First-principles data

Calculations on K2CaP2O6 (space group C2/m) with HSE yield a computed minimum direct energy gap of 7.22 eV.
With r2SCAN+rVV10, we obtain for a CsMgSbTe3(010) slab (space group Cmc2_1) a surface energy per unit area of 0.3 J/m².
With Boltzmann equation in r2SCAN, we obtain for CuPtSbS3 (space group P2_12_12_1) a r2SCAN BTE coherent share of κ_lat at 300 K of 4.82 %, a κL,max/κL,min at 300 K (r2SCAN, BTE) of 1.94, a 300 K lattice thermal conductivity (LTC) in the lowest-κ direction from r2SCAN Boltzmann transport calculations of 2.03 W/(m K), a mean relative spectral width of the phonon modes at 300 K from Boltzmann transport theory at the r²SCAN level of 1.44 % and an average κL (r2SCAN, 300 K) of 2.74 W/(m K).
Calculations on Sb2AsS2 (space group C2/m) with a fit to the RPA's screening (on r2SCAN's bands) yield an inverse screening length of 1.23 Å⁻¹.
With r²SCAN, we obtain for Ir5In2Sn5 (space group I4mm) a magnetization M of 0.0 μB per atom.
As measured, TiC0.2N0.8 (alloy, Fm-3m) has a linear thermal expansion coefficient of 9.28 10⁻⁶/K (298 to 1273 K, high-temperature powder XRD). With r2SCAN, quasi-harmonic to first order, we obtain for Ti5CN4 (space group R-3m) a r²SCAN orientation-averaged coefficient of linear thermal expansion at 300 K of 7.1 10⁻⁶/K, a mean linear CTE (300–1000 K, r2SCAN) of 8.76 10⁻⁶/K, an average Grüneisen parameter at 300 K (r2SCAN) of 1.90 and a constant-volume thermal pressure coefficient at 300 K from the r2SCAN functional of 6.01 MPa/K.
With r²SCAN, we obtain for 1T-ZrTe2 (space group P-3m1) a resistivity × mean free path (ρλ) of 50.8 10⁻¹⁶ Ω m², a product of bulk resistivity and mean free path along the most favourable axis of 40.3 10⁻¹⁶ Ω m², a resistivity–mean free path product along the least favorable axis of 106.1 10⁻¹⁶ Ω m² and a current spin polarisation (positive for majority spin) of 0.00 %.
Calculations on Ag2HgGeTe4 (space group I-42m) with HSE (remark: without spin-orbit coupling) yield a computed energy band gap of 0.2 eV.
Calculations on ZrCu2Zn (space group Fm-3m) with r²SCAN yield a modulus of rigidity of 50 GPa and a modulus of elasticity in tension of 133 GPa.
Calculations on YZrN2 (space group R-3m) with r²SCAN yield a ρ(300 K) for 8 nm × 8 nm wire (r2SCAN, SOC-corrected where applicable) of 28.5 μΩ·cm, an electron Drude lifetime τD at T = 300 K from r2SCAN, with spin–orbit correction if any of 9.4 fs, a ρph(77 K) from Ziman's resistivity formula of 0.82 μΩ·cm, a r²SCAN intraband plasma frequency with spin-orbit coupling correction, if any of 6.16 eV, a r2SCAN phonon-limited temperature coefficient of resistivity α at 300 K with any correction for spin-orbit coupling of 0.468 % per K and a r2SCAN electrical resistivity anisotropy ratio (max/min, including any SOC correction) of 1.12.
Calculations on Ho2MnSi2 (space group C2/m) with r²SCAN yield a heat of formation of -0.8 eV atom⁻¹.
With r2SCAN+U, we obtain for Ca3MnO4 (space group C2/m) a bulk modulus of 125 GPa.